Calculated properties

* Pt₂PdCoSi₄ (Pm): PET-OMat-S (machine-learned potential) ΔE_f -0.60 eV atom⁻¹
* manganese telluride (MnTe) (Fm3̄m): SevenNet-l3i5 (machine-learned potential) (remark: not the ground state) ΔE_f -0.08 eV atom⁻¹ [experiment: MnTe (P63/mmc): formation enthalpy -108.7 kJ/mol, or -0.5633 eV/atom (powder, 298 K, EMF with liquid electrolyte)]
* Fe₂CTe (Pmc2₁): DFT-PBE (remark: doubtful: it includes the strain energy of another functional's geometry) ΔE_f 0.62 eV atom⁻¹
* CaBe2Ge2-type SrPt₂As₂: DFT-PBE (remark: doubtful: it includes the strain energy of another functional's geometry) ΔE_f -0.71 eV atom⁻¹
* InAu2As2P (P3m1): DFT-PBE (remark: doubtful: it includes the strain energy of another functional's geometry) ΔE_f 0.16 eV atom⁻¹
* Sr₃ScNiO₆ (R3̄c): PBE+U ΔE_f -2.86 eV atom⁻¹
* Ba2TaSnO6 (P4/mmm): DFT-PBE ΔE_f -2.57 eV atom⁻¹
* BiSbTe₃ (Immm): DFT-PBE ΔE_f -0.04 eV atom⁻¹